AgCl6Cs2Sc (space group Fm-3m) by DFT (PBEsol) -> ρ 3.813 g cm⁻³, average distance from each atom to its closest neighbor 2.732 Å, a 10.32 Å, average nearest-neighbor distance at the 6-coordinate Sc site 2.476 Å; vs measured: a = 10.452 Å (elpasolite (cubic K2NaAlF6 type), powder X-ray diffraction)
Bi2Cl8S2Zn3 (space group C2/m), -0.5% (001) biaxial strain by PBE+D3(BJ) -> atomic volume 23.5 Å^3/atom
Al2GaInO6 (space group R3), (0001) biaxial strain, ε∥ = +3%, ε⊥ = 0 by DFT (PBE) (remark: doubtful) -> harmonic average of the effective mass of holes over crystal directions 1.893 m₀
diniobium pentoxide (space group Cmmm) by MACE-MPA-0 (machine-learned potential) -> atomic volume 14.5 Å^3/atom; vs measured: Nb2O5 (C2/c): volume 11.91 Å³/atom (diffraction)
CdTe5Zn4 (space group I-4m2), +1.5% (001) biaxial strain by bond-order (force field) -> energy relative to the unstrained structure 1.982 meV per atom, average of the two in-plane principal stresses (tension taken as positive) 0.723 GPa
Ba2Br3Fe4P3 (space group Amm2), +1.5% axial strain in the [100] direction by DFT (PBEsol) -> atomic volume 22.2 Å^3/atom
Bi2Sb2Se3Te3 (space group R3m) by PBE+D3(BJ) -> formation energy per atom -0.27 eV/atom
Ge3Sn (space group Cm) by DFT (PBEsol) -> a 13.79 Å, b-axis lattice constant 4.155 Å, c 11.86 Å, ρ 5.446 g cm⁻³, average distance from each atom to its closest neighbor 2.511 Å, lattice angle β of the conventional cell 115.0 °
AsBrPbSr (space group Pmm2), under 1.5 GPa by PBE+D3(BJ) -> a 4.190 Å, ρ 4.691 g cm⁻³, average distance from each atom to its closest neighbor 2.840 Å, min. As–1NN distance 2.759 Å, longest As–X distance (X = first-shell neighbor) 2.943 Å, ΔV/V0 -5.370 %
BiLiO6W (space group Imma) by r2SCAN meta-GGA -> ρ 5.775 g cm⁻³, average distance from each atom to its closest neighbor 2.004 Å, a 7.356 Å, b-axis lattice constant 7.396 Å, c 10.48 Å, average nearest-neighbor distance at the 6-coordinate Bi site 2.092 Å
Cu2O2Sr (space group I4_1/amd) by DFT (PBE) -> ρ 5.392 g cm⁻³, average distance from each atom to its closest neighbor 1.985 Å, a 5.544 Å, c 9.887 Å, average nearest-neighbor distance at the 4-coordinate Sr site 2.615 Å; vs measured: density 5.54 g/cm³ (single crystal, X-ray density, X-ray diffraction), a = 5.48, c = 9.82 Å
C3Ta2V (space group P-6) by vdW-DF-cx -> C33 591.4 GPa, C44 130.4 GPa
Ge2SeTe (space group R-3m) by PW91 -> computed direct band gap 0.304 eV
hcp nickel (space group P6_3/mmc) by DFT (PBEsol) (remark: without LO-TO splitting) -> highest phonon wavenumber at q = 0 (without LO–TO splitting) 306 cm^-1
BiNaO2 (space group P6_3/mmc) by DFT (PBEsol) (remark: doubtful: it includes the strain energy of another functional's geometry) -> formation energy per atom -1.16 eV/atom
C2Cd3Se2Zn3 (space group Cmm2), at the lattice parameters of Cd3Zn3C2Te2 by DFT (PBE) -> average DOS within approximately ±0.2 eV of the Fermi level 0.209 states/eV per atom
AuGeLu (space group P6_3mc), +0.5% axial strain in the [0001] direction by DFT (PBE) -> energy relative to the unstrained structure 0.149 meV per atom, uniaxial stress (tension positive) 0.536 GPa
CoEu2Mn2Si5 (space group Ibam) by PBE+U -> formation energy per atom -0.37 eV/atom
FeTaP2I2 (space group P-6m2) by DFT-LDA -> total magnetic moment per atom 0.17 Bohr magnetons per atom
romarchite (tin(II) oxide), (001) biaxial strain, ε∥ = -3.6%, ε⊥ = 0 by PBE+D3(BJ) -> average DOS within approximately ±0.2 eV of the Fermi level 0.084 states/eV per atom, average of the two in-plane principal stresses (tension taken as positive) -7.070 GPa
Br6Mo (space group Im-3m) by rev-vdW-DF2 -> atomic volume 40.5 Å^3/atom
CoMnPd (space group I4mm) by DFT (PBE) (remark: not the ground state) -> ρ 9.002 g cm⁻³, average distance from each atom to its closest neighbor 2.589 Å, a 2.729 Å, c 10.91 Å, average nearest-neighbor distance at the 12-coordinate Mn site 2.684 Å
Ge3Ta2Zr (space group P-3m1) by MACE-MPA-0 (machine-learned potential) -> C44 113.0 GPa
AgLaSTe (space group P2_1/c) by PBE0@PBE -> computed direct band gap 2.127 eV
Al4AsN2P (space group Pm) by revTPSS -> average DOS within approximately ±0.2 eV of the Fermi level 0.085 states/eV per atom
GaInAsSb (space group R3m), at 1 GPa by DFT-LDA -> computed band gap 0.00 eV
B1 indium mononitride by SCAN -> Poisson's ratio from the Hill-averaged bulk and shear moduli 0.260, longitudinal sound velocity vl (polycrystalline) 6.376 km/s, vt (polycrystal) 3.631 km/s, Debye characteristic temperature from elastic data 517.7 K; vs measured: InN (P63mc): Debye temperature 660 K (298 K)
HfHg6Mg (space group P-6m2), -0.75% axial strain in the [0001] direction by DFT (PBE) -> average DOS within approximately ±0.2 eV of the Fermi level 0.501 states/eV per atom, energy relative to the unstrained structure 0.162 meV per atom, uniaxial stress (tension positive) -0.296 GPa
Be4SSe3 (space group P-43m), -1% (111) biaxial strain by PET-OMat-S (machine-learned potential) -> lowest zone-centre optic mode frequency (negative when imaginary) 141.6 cm^-1
PtNi3Ge4 (space group R3) by MACE-MPA-0 (machine-learned potential) (remark: without LO-TO splitting) -> highest phonon wavenumber at q = 0 (without LO–TO splitting) 197 cm^-1
Al2In3N6Sc (space group P31m), -0.8% axial strain in the [11-20] direction by DFT (PBE) (remark: without LO-TO splitting) -> highest phonon wavenumber at q = 0 (without LO–TO splitting) 665 cm^-1
hexagonal GST147 (space group P-3m1), -1.6% (0001) biaxial strain by GLLB-SC -> computed band gap 0.48 eV; vs measured: GeSb4Te7 (amorphous): optical gap 0.5 eV (film, optical transmission)